Simulation summary

crystal & space group & functional & formation energy per atom [eV atom⁻¹] & measured \\
\hline
tetragonal osmium dioxide & P42/mnm & GGA-PBE & -0.89 & formation enthalpy = -70.4 kcal/mol (298 K) \\
rhombohedral chromium(III) fluoride & R-3c & r2SCAN+U & -3.04 & formation enthalpy = -1174 kJ/mol (298 K) \\
V2CAs MAX phase & - & r²SCAN & -0.62 & - \\
defect chalcopyrite mercury gallium selenide & - & r2SCAN+rVV10, corrected for spin-orbit coupling & -0.60 & - \\
B2 cesium bromide & - & r2SCAN0 & -2.09 & formation enthalpy = -94.64 kcal/mol (298 K) \\
pyrite-type NiS2 & Pa-3 & PET-OMat (a learned potential that was trained on PBE), at its own relaxed structure and not DFT's & -0.24 & formation enthalpy = -131.4 kJ/mol (298 K) \\
orthorhombic IrGe & Pnma & RPBE & -0.28 & formation enthalpy = -66.21 kJ/mol (direct synthesis calorimetry) \\
lawrencite (FeCl2) & R-3m & optB88-vdW & -0.95 & formation enthalpy = -341.8 kJ/mol (lawrencite, 298 K) \\